{"compound": "TaS₃", "space_group": "No. 11", "method": "r2SCAN+rVV10", "volume [Å³/atom]": 18, "measured": "TaS3 (C2/m): volume 19.46 Å³/atom (293 K, diffraction)"}